Within PET-OMAD-S (machine-learned potential), ordered Mg0.5Cd0.5Ag (P4/mmm) is found to have a volume of 17.9 Å³/atom. Experiment gives Mg0.5Cd0.5Ag (Fm-3m) a volume of 18.29 Å³/atom (diffraction).

Within EAM (force field), beta′-MgAg ((001)-plane biaxial strain: +3%) is found to have a strain-induced change in total energy of -0.027 meV per atom and a mean in-plane stress σ∥ (positive = tensile) of 0.162 GPa.

Within DFT-HSE06, LuTlSe2 (R-3m) (with the lattice vectors of ScTlSe2) is found to have a computed Eg^dir of 2.707 eV.

Within DFT-PBEsol, W2Al3 (I4/mmm) is found to have a ρ0λ within the basal plane of 11.26 10⁻¹⁶ Ω m², a c-axis resistivity–mean free path product of 14.75 10⁻¹⁶ Ω m² and a ν_VRH of 0.323.

face-centered cubic Pd (at 8 gigapascals) was studied in PET-OMAD-S (machine-learned potential), where its bulk modulus equals 230 GPa. Experimentally, Pd (fcc, Fm-3m) at ambient pressure has a bulk modulus of 187 GPa.

Within TPSS, face-centered cubic Ag (remark: doubtful: the k-mesh, or the interpolation on it, may be too coarse) is found to have a N(E) within ~0.4 eV of EF of 0.303 states/eV per atom.

Nb2TiC3 (P-3m1) was studied in DFT-PBE, where its formation energy from the elements equals -0.74 eV per atom.

Within PET-OMAD-S (machine-learned potential), CaC2 (I4/mmm) is found to have a volume of 15.4 Å³/atom. Experimentally, CaC2 (P-1) has a volume of 16.32 Å³/atom (diffraction).

KLaS2 (R-3m) was studied in TPSS, where its average electron effective mass equals 0.66 m₀.

rock-salt BaS (Fm-3m) was studied in r2SCAN+D3(BJ), where its computed VBM–CBM gap equals 2.50 eV. In the lab, BaS (Fm-3m) shows a band gap of 3.88 eV.

Within HSE06@PBE, hexagonal InGaO3 (P63/mmc) is found to have a computed Eg^dir of 3.372 eV. In experiments on InGaO3 (β-Ga2O3 type, C2/m), the band gap is 3.3 eV (approximate).

rock-salt KI (with the lattice vectors of RbI) was studied in DFT-PBEsol, where its computed Eg^dir equals 3.630 eV. Experiment gives unstrained KI (NaCl structure, Fm-3m) a band gap of 6.07 eV.

Within DFT-r2SCAN, TiMo (P2_1/m) is found to have a computed VBM–CBM gap of 0.00 eV.

Within DFT-PBE, HfZr2TiN4 (I-4m2) is found to have a N(E) within ~0.2 eV of EF of 0.364 states/eV per atom.

blue gold (AuIn2) ((001)-plane biaxial strain: -3%) was studied in DFT-r2SCAN, where its ab-plane electron-phonon resistivity at 300 K equals 7.114 μΩ·cm, its c-axis resistivity due to electron-phonon scattering at 300 K equals 6.472 μΩ·cm, its electron-phonon coupling constant λ equals 0.385 and its electron MFP at 300 K equals 16.71 nm. Experimentally, unstrained AuIn2 (Fm-3m) has a resistivity of 6.3 μΩ cm (273 K).

YPd2Si2 (I4/mmm) was studied in DFT-PBEsol (remark: without LO-TO splitting), where its ω_max(Γ) equals 453 cm-1.

Zr2Ag (I4/mmm) (+0.75% biaxial strain in the (001) plane) was studied in EAM (force field) (remark: doubtful: it relaxed to a cell whose proportions differ from the given one's by over 8%), where its softest optical mode frequency at q = 0 (negative if unstable) equals 144.6 cm-1.

ScAlN2 (R-3m) was studied in WC, where its direction-averaged hole mass mh (harmonic mean) equals 0.485 m₀.

MoRuRhAl (P4mm) was studied in PET-OMat-S (machine-learned potential), where its formation energy from the elements equals -0.47 eV per atom.

ordered Mg0.5Zn0.5O (P-6m2) (uniaxial strain ε = -1% along [1-100]) was studied in PET-OMat-S (machine-learned potential), where its volume equals 11.6 Å³/atom.

Within DFT-PBE, ordered Sc0.5In0.5N (P4/mmm) (+2.4% [001]/[110] shear strain) is found to have a computed VBM–CBM gap of 0.43 eV.

A15 Nb3Ga (Pm-3n) was studied in DFT-PBE, where its N(E) within ~0.2 eV of EF equals 1.535 states/eV per atom.

Within PET-MAD-S 1.6+D3(BJ) (machine-learned potential), wurtzite AlN ((0001)-plane biaxial strain: -2%) is found to have a lattice thermal conductivity at 300 K, averaged over x, y and z of 357.1 W/(m·K), a phonon thermal conductivity perpendicular to the c-axis at 300 K of 360.1 W/(m·K), a κL along the c axis at 300 K of 351.0 W/(m·K) and an orientation-averaged phonon thermal conductivity at 300 K for isotopically pure material of 357.6 W/(m·K). When unstrained AlN (2H, P63mc) is measured, the thermal conductivity is 2.85 W/(cm K). When unstrained AlN (P63mc) is measured, the thermal conductivity is 250 W/(m K) (ceramic).

Within DFT-PBEsol, GaAl2N3 (I-4m2) is found to have a C33 of 276.9 GPa, a C44 of 167.5 GPa, a ν_VRH of 0.259, a Vickers hardness (empirical model) of 17.15 GPa, a polycrystalline longitudinal elastic wave velocity vl of 9.062 km/s and a transverse sound velocity vt of the polycrystalline aggregate of 5.169 km/s.